Calculated properties

Compound	Space group	System	Functional	Result	observed
NaSrCo2F7	Imma	element: Na	r2SCAN meta-GGA	energy above hull after full Na removal 61 meV/atom	-
disilver trioxide	Fdd2, no. 43	treated as non-magnetic	HSE06 hybrid DFT	mean atomic volume 12.7 A^3/atom	Ag2O3 (Fdd2): volume = 12.36 Å³/atom (diffraction)
ScTaFeSi₂	C2/m, no. 12	-	r2SCAN meta-GGA	net magnetization 0.00 μ_B/atom	-
Sr₂PN₃	Cmce, no. 64	-	HSE06 hybrid DFT	formation enthalpy -1.05 eV/atom	-
CsBaAu₃	Pm-3m, no. 221	-	HSE06 hybrid DFT	theoretical energy gap 2.12 eV	-
Rh5Be3Zn2	P4/mmm	-	r2SCAN meta-GGA	bulk modulus B 212 GPa	-
calcite-type ferric borate	-	-	GGA-PBE	formation enthalpy -1.77 eV/atom	-
Ba₂LaSbO₆	C2/m, no. 12	-	r2SCAN meta-GGA	theoretical energy gap 4.79 eV	-
SrOsOF₄	C2/c, no. 15	-	r2SCAN meta-GGA	theoretical energy gap 0.89 eV	-
Cs₂AuBi	Cmcm, no. 63	-	mBJ	theoretical TB-mBJ direct–fundamental bandgap difference ΔEg 0.12 eV	-
Nb₂FeB₂	P4/mbm, no. 127	-	GGA-PBE	density 7.66 g/cm^3; ΔE vs. competing phases 24 meV/atom; atomisation energy per atom 6.92 eV/atom; total density of states (TDOS) at EF 0.43 per eV per atom	-
La2CuTcO6	P21/c	-	r²SCAN+rVV10	mean atomic volume 12.5 A^3/atom	-
Lu₃InO₆	R3, no. 146	-	HSE06 hybrid DFT	theoretical Eg^dir 5.00 eV; density 9.06 g/cm^3; ΔE vs. competing phases 38 meV/atom	-
CsGeF5	P-62c	-	GGA-PBE	mean atomic volume 21.6 A^3/atom	-
CrRuP	Pnma, no. 62	-	r2SCAN meta-GGA	mean atomic volume 13.3 A^3/atom	-
ZrTiTe	P4/nmm, no. 129	-	r²SCAN+rVV10	net magnetization 0.00 μ_B/atom	-